Computed values

Crystal & Space group & System & Theory & Remark & VBM depth below vacuum [eV] & experimental value \\
\hline
SiP (silicon monophosphide) & - & point defect As$_{P}$ (site 3 of 3) in a sheet, on 1 of 18 sublattice sites & AM05 & - & 5.64 & - \\
ZrSiC$_2$ & P6$_3$mc, no. 186 & (11-20)-oriented surface, 6.6 Å thick & GGA-PBE & - & 3.49 & - \\
InAlN2 & I-42d & (110) surface, 8.3 Å film & GGA-PBEsol & - & 5.30 & - \\
AlBN$_2$ & R3m, no. 160 & (11-20)-oriented surface, 4.3 Å thick & LDA & - & 5.06 & - \\
tetradymite-type Sb2SeTe2 & R-3m & sheet, 1 layer & PBE+D3(BJ) & - & 4.88 & - \\
rock-salt SnSe & Fm-3m & (001) surface, 9.0 Å film & GGA-PBE & - & 3.97 & SnSe (orthorhombic (GeS-type, Pnma)): ionisation energy 4.92 eV ((100) face, XPS secondary cut-off) \\
GaRbF$_4$ & I-4m2, no. 119 & (100)-oriented surface, 14.8 Å thick & GGA-PBE & - & 8.49 & - \\
Ga$_2$InP$_3$ & Cmc2$_1$, no. 36 & (110)-oriented surface, 3.9 Å thick & WC & - & 5.73 & - \\
Sc2Te3 & R-3m & sheet, 2 layers & LDA & - & 5.24 & - \\
alpha-quartz silicon(IV) oxide & - & (0001)-oriented surface, 7.3 Å thick & HSE06@PBE & - & 9.88 & SiO2 (amorphous): ionisation energy 9.4 eV \\
Sn$_2$MgBr$_6$ & P-31m, no. 162 & (10-10)-oriented surface, 18.5 Å thick & GGA-PBEsol & - & 5.85 & - \\
LiGaO$_2$ (lithium metagallate) & Pna2$_1$, no. 33 & (010)-oriented surface, 9.6 Å thick & GGA-PBEsol & - & 6.54 & - \\
PtCs$_2$C$_2$ & P-3m1, no. 164 & (11-20)-oriented surface, 11.2 Å thick & GGA-PBEsol & - & 2.04 & - \\
Sc$_4$YN$_5$ & C2/m, no. 12 & (100)-oriented surface, 18.6 Å thick & GGA-PBE & - & 3.84 & - \\
ZrO$_2$ (zirconium oxide) & Pca2$_1$, no. 29 & (100)-oriented surface, 5.3 Å thick & GGA-PBE & - & 7.28 & - \\
rh-indium sesquioxide & - & (0001)-oriented surface, 12.3 Å thick & r²SCAN+rVV10 & - & 6.55 & In2O3 (Ia-3): ionisation energy 8.15 eV \\
CsHClF & Ima2, no. 46 & (010)-oriented surface, 10.3 Å thick & LAK & - & 7.05 & - \\
LiAg3Cl4 & C2/m & (100) surface, 19.1 Å film & MS2 & - & 6.11 & - \\
Sn$_4$GeSeTe$_4$ & R3m, no. 160 & (11-20)-oriented surface, 4.3 Å thick & AM05 & - & 4.45 & - \\
Ga2AlPAs2 & P3m1 & (11-20) surface, 6.0 Å film & r²SCAN & - & 5.53 & - \\
ordered GeS$_{0.25}$Se$_{0.25}$Te$_{0.5}$ & P2$_1$/m & sheet, 2L & LDA & - & 4.66 & - \\
monoclinic InSe & C2/m & sheet, 2 layers & PBE0@PBE & - & 6.11 & - \\
Sn$_4$Se$_3$S$_5$ & Cm, no. 8 & free-standing 2D crystal, 1-layer & HSE06@PBE & doubtful & 6.77 & - \\
Sb$_4$AsTe$_4$Br & - & free-standing 2D crystal & GGA-PBEsol & doubtful & 5.27 & - \\